With vdW-DF-cx, we obtain for MnP-type nickel monogermanide an atomic volume of 14 Å³ per atom. As measured, NiGe (Pnma) has a volume of 13.40 Å³/atom (diffraction).

Calculations on ordered Ga0.75Al0.25N in Pm with PBE yield an atomic volume of 12 Å³ per atom.

Calculations on PdPtSbSn in P3m1 with PBEsol yield an atomic volume of 20 Å³ per atom.

With EAM (force field), we obtain for TiW2 in C2/m an atomic volume of 17 Å³ per atom.

With PBEsol, we obtain for Al4CdPt in R-3m an atomic volume of 19 Å³ per atom.

Calculations on Al2GaInSc2N6 in C2 with PET-OMat-S (machine-learned potential) yield an atomic volume of 11 Å³ per atom.

With PBEsol, we obtain for cubic rubidium hexaiodostannate(IV) an atomic volume of 42 Å³ per atom. Experiment gives it a volume of 43.36 Å³/atom (diffraction).

Calculations on ordered GaSe0.5S0.5 in R3m with MACE-MPA-0+D3(BJ) (machine-learned potential) yield an atomic volume of 23 Å³ per atom.